Computed values

vdW-DF2 gives the (10-10) surface of Sr2Au3Al6 (P-62m) (13.7 Å film) a work function of 2.77 eV. SCAN+rVV10 predicts that the (11-20) facet of ZrInSeS (R3m, #160) (5.4 Å film) (remark: doubtful) has a work function of 4.20 eV. SCAN+rVV10 predicts that the (10-10) facet of Ca3IrIn3Ge2 (P-62m, #189) (19.0 Å film) has a work function of 3.24 eV. r²SCAN+D3(BJ)+SOC predicts that the (010) facet of Pt5In (Cmmm, #65) (11.9 Å film) has a work function of 5.52 eV. DFT-r2SCAN gives the (100) facet of Al2MnWO8 (Cmmm, #65) (9.3 Å film) a work function of 7.06 eV. DFT-PBEsol predicts that the (100) facet of LaZn4 (Cmcm, #63) (12.5 Å film) has a work function of 3.83 eV. DFT-HSE06 predicts that the (11-20) facet of Ti2PtCuAl2 (P-6m2, #187) (4.3 Å film) has a work function of 4.63 eV. DFT-PBEsol predicts that a substitutional Sb impurity at the Se site (site 1 of 2) in a sheet of ordered GeS0.25Se0.5Te0.25 (1 in 8) (remark: doubtful) has a work function of 4.31 eV. DFT-r2SCAN gives the (010) facet of SnSi8C (Cm, #8) (5.6 Å film) a work function of 4.80 eV. DFT-HSE06 gives the (100) facet of Co2Cu5 (C2/m, #12) (8.2 Å film) a work function of 4.35 eV. DFT-r2SCAN predicts that the (100) facet of CsCuF3 (I4/mcm, #140) (6.5 Å film) has a work function of 5.58 eV. DFT-HSE06 gives the (100) surface of TaIr (Pmma) (13.7 Å film) a work function of 4.46 eV. DFT-r2SCAN gives a (100) slab of Sr2Pd2Bi3 (about 11 Å thick (on the ordered crystal's own axes), with Sb for the outermost Bi) (remark: doubtful) a work function of 3.06 eV. DFT-r2SCAN predicts that a (101) film of TaRu3Ge2 (about 11 Å thick (on the ordered crystal's own axes), with Pt for the outermost Ru) has a work function of 5.02 eV. MS0 predicts that the (10-10) facet of Nb2IrAl3 (P63/mmc, #194) (8.9 Å film) has a work function of 3.90 eV. DFT-PBEsol predicts that the (110) facet of SrMgGe3 (Cmcm, #63) (8.5 Å film) has a work function of 3.13 eV. DFT-HSE06 predicts that the (110) facet of IrCoCuAl (F-43m, #216) (4.1 Å film) has a work function of 4.73 eV. r²SCAN+D3(BJ) gives a 2D sheet of Hf2TiSe2Te4 (C2/m, #12) (1 layer) a work function of 5.01 eV. DFT-PBEsol predicts that the (001) facet of WRu2 (I41/amd, #141) (5.9 Å film) has a work function of 5.00 eV. DFT-PBEsol predicts that the (100) facet of RuRh4Pt4 (I4/mmm, #139) (8.2 Å film) has a work function of 4.93 eV. DFT (LDA) predicts that the (110) facet of PdAgZn2 (Fm-3m, #225) (10.8 Å film) has a work function of 4.90 eV. DFT-HSE06 gives the (100) facet of Mg2LaPt2 (I4/mmm, #139) (10.2 Å film) a work function of 3.48 eV. PBEsol+SOC predicts that the (110) facet of Ni5Cu (P4/mmm, #123) (3.5 Å film) has a work function of 5.07 eV. Experimentally, Eu (bcc, Im-3m) has a work function of 2.5 eV (photoemission). DFT-HSE06 gives the (10-10) facet of Eu (P63/mmc, #194) (9.9 Å film) a work function of 2.92 eV.